First-principles data

Ba2CaS3 in Immm
functional: GW (G0W0 from r2SCAN)
theoretical electronic band gap: 3.69 eV

LaBiO2Se in P21/m, (010) surface, 6.1 Å film
functional: HSEsol+SOC
theoretical electronic band gap: 2.61 eV

V₃SeS₃ in Cm
functional: DFT-PBEsol
theoretical electronic band gap: 0.00 eV

TiNi₂Al intermetallic in Fm3̄m
functional: DFT-HSE06
theoretical electronic band gap: 0.00 eV
experimental value: band gap 0 eV (Heusler, a metal, no gap)

LiCNS in Pnma, (010) face, 7.3 Å film
functional: N12-SX
remark: doubtful: the cells may differ in a second way, such as a distortion that only some of them made, so their differences needn't come from the stated change
theoretical electronic band gap: 5.54 eV

TiPdAu₂ intermetallic in Pmmn, (001) face, 9.9 Å film
functional: DFT-r2SCAN
theoretical electronic band gap: 0.00 eV

hafnium titanium bismuth phosphide (HfTi₃Bi₂P₂) in P3m1, (112̄0) face, 9.2 Å film
functional: BEEF-vdW
theoretical electronic band gap: 0.00 eV

strontium tantalum oxide (Sr₂Ta₂O₇) in C2/m, (110) face, 16.7 Å film
functional: HSE12s+SOC
theoretical electronic band gap: 5.71 eV
experimental value: bulk Sr2Ta2O7 (Cmcm): band gap 4.6 eV

Ta₄WRu intermetallic in P4/mmm
functional: DFT-HSE06
theoretical electronic band gap: 0.00 eV

copper silver indium telluride (Cu₃AgIn₄Te₈) in R3m
functional: DFT-HSE06
theoretical electronic band gap: 0.00 eV

calcium scandium selenide (CaScSe₂) in R3̄m, (101̄0) face, 3.4 Å film
functional: r2SCAN+SOC
theoretical electronic band gap: 0.00 eV

magnesium beryllium sulfide (MgBe₂S₃) in Cc, (010) face, 5.5 Å film
functional: DFT-HSE06
theoretical electronic band gap: 3.93 eV

GeSi₃ in Pmmn, (100) face, 11.7 Å film, hydrogen-capped
functional: DFT-HSE06
theoretical electronic band gap: 1.56 eV

hafnium vanadium tin sulfide (HfVSnS₆) in Cm, 2D sheet, 1 layer
functional: HSE06+D3(BJ)
theoretical electronic band gap: 1.15 eV

cesium calcium manganese chloride (CsCaMnCl₆) in C2, (100) face, 3.5 Å film
functional: DFT (LDA)
theoretical electronic band gap: 1.18 eV

TiTaMo₂ intermetallic in Cmcm
functional: DFT-HSE06
theoretical electronic band gap: 0.00 eV

PdErAsP in P4/nmm
functional: DFT-HSE06
theoretical electronic band gap: 0.00 eV

Sr2Ca2Si3GeN4 in Pm
functional: DFT-HSE06
theoretical electronic band gap: 0.00 eV

Cd₂MgSSe₂ in P3m1, (112̄0) face, 3.9 Å film
functional: HISS+SOC
theoretical electronic band gap: 3.29 eV

La₂Cu₂Ga intermetallic in P4/mbm
functional: N12
theoretical electronic band gap: 0.00 eV

Ru₂CoCuAl₂ intermetallic in P4/mmm, (101) face, 8.3 Å film
functional: DFT-HSE06
theoretical electronic band gap: 0.00 eV

zirconium telluride (ZrTe), (110)-oriented slab, about 10 Å thick, with Se for the outermost Te
functional: HISS
theoretical electronic band gap: 0.00 eV

Ga₅InTeSe₅ in Cm
functional: HSE06+D3
theoretical electronic band gap: 1.57 eV

Au4Zn in R-3m, (0001) surface, 11.4 Å film
functional: r2SCAN+D4
theoretical electronic band gap: 0.00 eV

Sc₄Rh₂Ga intermetallic in R3̄m, (0001) face, 7.3 Å film
functional: DFT-HSE06
theoretical electronic band gap: 0.00 eV

cobalt nickel germanide (CoNiGe) in P6̄2m, (101̄0) face, 11.4 Å film
functional: DFT-HSE06
theoretical electronic band gap: 0.00 eV

MgPd₆Ga₈ intermetallic in R3̄
functional: DFT-HSE06
theoretical electronic band gap: 0.00 eV

Nb, (111)-oriented slab, about 11 Å thick, with Ti for the outermost Nb
functional: DFT-HSE06
theoretical electronic band gap: 0.00 eV

monoclinic NaSbS₂ in C2/c, (001) face, 11.3 Å film
functional: DFT-HSE06
theoretical electronic band gap: 1.52 eV
experimental value: NaSbS2 (C2/c): optical gap 1.73 eV (at room temperature, by diffuse reflectance, on a powder)

MgHgS2 in Cm, (010) surface, 8.2 Å film
functional: DFT-HSE06
theoretical electronic band gap: 2.76 eV

silver tin selenide (AgSn₄Se₅) in I4/m, (100) face, 9.2 Å film
functional: DFT-HSE06
theoretical electronic band gap: 0.00 eV

C54 Al₂Ru, (001) face, 11.0 Å film
functional: TASK
theoretical electronic band gap: 0.00 eV
experimental value: bulk Al2Ru (Fddd): band gap 0.3 eV (polycrystal, 95% dense, Arrhenius fit of resistivity above 500 K)